Calculated properties

G₀W₀@r²SCAN gives Ba4Al6O12Te (space group I-43m, cubic) a computed G₀W₀ gap of 4.81 eV.
r²SCAN gives Ti2Ir2SnTe(112) (space group I-42d, tetragonal) (remark: may be polar) a surface energy of 1.62 J/m2.
r²SCAN+rVV10 gives KZr4Ge4Sb2Te2 (space group I4/mmm) an atomic volume of 22.8 Å³/atom.
r²SCAN predicts that Cu2AuZn2 (space group I4/mmm) has an electronic DOS g(E_F) of 0.248 per eV per atom.
r²SCAN gives the (102) surface of Nb2Re (space group I4/mmm) a surface energy of 3.06 J/m2.
r²SCAN predicts that GdTiTaO6 (space group Pnc2, orthorhombic) has a total magnetic moment per atom of 0.00 μB/atom.
HSE gives Ta4Mo2Re2O23 (space group R32) a computed band gap E_g of 2.85 eV.
r²SCAN gives Fe2Sc3Ga2O10 (space group R-3m, rhombohedral) a formation energy from the elements of -2.70 eV per atom.
r²SCAN0 gives Ba7Ca16HgBr48 (space group P31m, trigonal) a computed band gap E_g of 4.28 eV.
r²SCAN gives V2TeO7 (space group P212121, orthorhombic) an atomic volume of 17.1 Å³/atom.
HSEsol predicts that Mg6Zn7SnTe7Se7 (space group R3, rhombohedral) has a computed band gap E_g of 2.22 eV.
r²SCAN predicts that the (011) surface of CuTaN2 (space group Pna21) (remark: may be polar) has a surface energy of 1.44 J/m2.
r²SCAN+rVV10 gives CdIn2GeN4 (space group P-42m) a computed band gap E_g of 0.06 eV.
r²SCAN gives Ni3Pt8Cu (space group P-3m1, trigonal) a total magnetic moment per atom of 0.00 μB/atom.
r²SCANh predicts that Cd15SnGe16N32 (space group P1) has a formation energy from the elements of -0.08 eV per atom.
r²SCAN gives Y3Ni7B2 (space group Cmmm, orthorhombic) a total magnetic moment per atom of 0.00 μB/atom.
r²SCAN+rVV10 predicts that CsDyTe4(001) (space group P4/nbm, tetragonal) has a surface energy of 0.35 J/m2.
r²SCAN gives the (10-14) surface of KGdN2H2 (space group R-3m) an ionisation energy of 2.64 eV.
r²SCAN+rVV10 predicts that Pb26HgS27 (space group Fm-3m) has a ρ of 7.61 g/cm^3, an energy relative to competing phases of 11 meV atom⁻¹ and an atomization energy per atom of 3.67 eV per atom.
r²SCAN predicts that Y4Hf3O12 (space group P-1, triclinic) has an atomic volume of 13.1 Å³/atom.
r²SCAN gives Zr5Si3O (space group P63/mcm) a computed band gap E_g of 0.00 eV.
r²SCAN gives NaLi2In3Rh4F24 (space group R-3, rhombohedral) (face: (0 0 1)) a minimum surface energy among terminations of the (001) plane of 0.40 J/m2.
r²SCAN+U predicts that hexagonal perovskite BaNiO3 has an atomic volume of 13.2 Å³/atom. When BaNiO3 (P63/mmc) is measured, the volume is 13.20 Å³/atom (diffraction).
r²SCAN predicts that the (111) surface of Pt4Si (space group P4/nmm) has a surface energy of 1.73 J/m2.
HSE06+D3 gives Bi3Al3W2Se13 (space group P312) (no spin) an atomic volume of 24.4 Å³/atom.
r²SCAN+rVV10 predicts that LaDyO2Cl2 (space group P4mm, tetragonal) (remark: 4f moments left out) has a total magnetic moment per atom of 0.00 μB/atom.
band alignment (HSE06, as a correction to r²SCAN) gives the (010) surface of SrNb2O6 (space group Pbcn) (against: SiC) a HSE06 electron injection barrier from cubic SiC of 1.41 eV, a hole barrier height Φ_h from cubic-phase SiC (HSE06) of 1.85 eV and a minimum band offset relative to cubic SiC at the most stable surface (HSE06) of 1.41 eV.
r²SCAN, on the structure from HSE06, of the electrons alone, at long wavelengths predicts that Be3SeS2 (space group Cmc21, orthorhombic) has a r2SCAN refractive index of 2.275 and a birefringence Δn (r2SCAN) of 0.029.
the study of adsorption in HSE06 (starting from r²SCAN's structures) gives MgZnF4(010) (space group Cmmm, orthorhombic) an adsorption energy E_ads of CO calculated with the HSE06 hybrid functional of -0.36 eV.
HSE06+D3 gives Cs8TaNbAs2S6 (space group P1, triclinic) a computed band gap E_g of 2.59 eV.
r²SCAN predicts that TlCu5S3 (space group Cmcm) has a total magnetic moment per atom of 0.00 μB/atom.
the study of a defect (r²SCAN+rVV10, against HSE06's band edges) gives interstitial H in AgCu9Be5Si5Te20 (space group I-4) a ΔE_f of the defect at midgap under optimal growth conditions for its formation of 1.56 eV.